Calculated properties

Cu<sub>7</sub>Ge<sub>2</sub> (space group #12), (310) facet
functional: PET-MAD, on structures that it relaxed and DFT didn't
remark: on (310), next to Cu
dissociative adsorption barrier of gas-phase H<sub>2</sub> (MLIP, on MLIP-relaxed structures): 0.38 eV
transition-state energy for H<sub>2</sub> dissociation (MLIP energies and geometries): 0.38 eV
H<sub>2</sub> dissociation final-state energy E<sub>FS</sub> (adjacent fragments, ML potential energies and geometries): -0.73 eV

In2SiO4F2 (space group Pnma)
functional: an optimally tuned hybrid (PBE-based)
tuned percentage of short-range HF exchange: 30.4 %
Wannier function spread (tuning orbital): 0.90 Å²

NaCl-type TbP
functional: r2SCAN
volume per atom: 23 Å3/atom
experimental value: volume = 23.00 Å³/atom (diffraction)

ordered Hf<sub>0.2</sub>Ti<sub>0.8</sub>N (space group #87)
functional: r2SCAN
shear modulus: 181 GPa
E-modulus: 449 GPa
experimental value: Hf0.2Ti0.8N (alloy, Fm-3m): Young's modulus = 447 GPa (film, Berkovich nanoindentation)

BaGe2Bi (space group R-3m)
functional: a learned potential, on a structure that the potential relaxed and DFT didn't
MLIP-relaxed volume (no DFT relaxation): 28.15 Å3/atom
formation energy from a machine-learning potential on its own relaxed structure without DFT relaxation: -0.426 eV per atom
MLIP energy above competing phases (MLIP-relaxed structure, no DFT relaxation): 103 meV per atom

Ca₄Ga₂PaTaO₁₂ (space group P-1, #2), neutral vacancy on the O sublattice (VO)
functional: r2SCAN
vacancy-induced Δμ<sub>tot</sub>: 0.00 μB

Ta<sub>3</sub>Co<sub>2</sub>Ir<sub>9</sub>Zn<sub>4</sub> (space group #65)
functional: r2SCAN
magnetization M: 0.0 μB per atom

PtTe2 (space group P-3m1)
functional: r2SCAN+rVV10
mass density: 9.97 g/cm3
atomization energy per atom: 4.14 eV per atom
DOS at E<sub>F</sub>: 0.403 per eV per atom
experimental value: density = 9.8 g/cm³ (CdI2 type, single crystal, slightly Pt-deficient, trace S, hydrostatic weighing)

KMnS<sub>2</sub> (space group #2), (010) facet
functional: r2SCAN
H<sub>2</sub>O adsorption energy: -0.77 eV

Lu<sub>2</sub>O<sub>2</sub>(CO<sub>3</sub>) (space group #15), (20-1) facet
functional: r2SCAN
remark: may be polar
E<sub>surf</sub>: 1.2 J/m²

TiAl (space group #12)
functional: r2SCAN
volume per atom: 16 Å3/atom

Y<sub>11</sub>Ga<sub>20</sub>CrO<sub>48</sub> (space group #5)
functional: a learned potential, harmonic, on a structure that the potential relaxed and DFT didn't
lowest Γ-point optical phonon frequency from a machine-learned potential (negative if imaginary): 16 cm⁻¹
maximum phonon frequency at Γ from a machine-learned interatomic potential (no NAC): 815 cm⁻¹
phonon ω<sub>min</sub> over cell-doubling q (ML potential, < 0 if imaginary): 25 cm⁻¹
wavenumber of the largest imaginary mode from a machine-learned force field (written as negative, 0 if absent): 0 cm⁻¹
MLIP maximum phonon frequency: 819 cm⁻¹
average phonon frequency from a machine-learning interatomic potential: 378 cm⁻¹

CdGa<sub>15</sub>As<sub>15</sub>Po (space group #8)
functional: HSEsol
enthalpy of formation: -0.4 eV per atom

Zn<sub>3</sub>Be<sub>12</sub>GeSe<sub>16</sub> (space group #160), NM calculation
functional: r2SCANh
calculated band gap: 2.5 eV

NiAuZn (space group #99)
functional: vdW-DF-cx
enthalpy of formation: -0.2 eV per atom

Na2MoO4 (space group P-1)
functional: r2SCAN
stabilization energy due to electron self-trapping: 1.08 eV
depth of the electron polaron state below the conduction band minimum: 2.31 eV
depth of the self-trapped electron level on Mo: 2.31 eV

La<sub>2</sub>MgSnO<sub>6</sub> (space group #14)
functional: a fit to the RPA's screening (on r2SCAN's bands)
screening wavenumber: 1.44 Å⁻¹

Li8Sr3Ca3CuP3N12 (space group P21)
functional: HSE06
calculated band gap with SOC: 3.11 eV
mass density: 3.44 g/cm3
energy relative to the most stable decomposition products: 26 meV per atom

LiPrCo<sub>26</sub>Ni<sub>14</sub>Al<sub>4</sub>B<sub>12</sub> (space group #160)
functional: r2SCAN
remark: 4f moments left out
site magnetic moment (max.): 1.59 μB
magnetic polarization J: 0.79 T
magnitude of the spin polarisation P at the Fermi energy: 41 %
energy change from FM to the most stable non-FM ordering: 9 meV per magnetic atom

Ce<sub>3</sub>Co<sub>11</sub>B<sub>4</sub> (space group #191)
functional: r2SCAN
remark: the magnetic order is undecided
site magnetic moment (max.): 1.92 μB
magnetic polarization J: 0.40 T
magnitude of the spin polarisation P at the Fermi energy: 51 %
experimental value: saturation moment per atom = 0.271 μB (20 K, neutron diffraction)

ThCoGaH2 (space group P63/mmc)
functional: PBEsol
magnetization M: 0.0 μB per atom

ordered CuSe<sub>0.5</sub>S<sub>0.5</sub> (space group #115), (110) facet
functional: r2SCAN
E<sub>surf</sub>: 0.5 J/m²

Sc<sub>2</sub>TaN<sub>3</sub> (space group #194)
functional: r2SCAN
volume per atom: 11 Å3/atom

AgBeAuO<sub>4</sub> (space group #67)
functional: r2SCAN+rVV10
volume per atom: 12 Å3/atom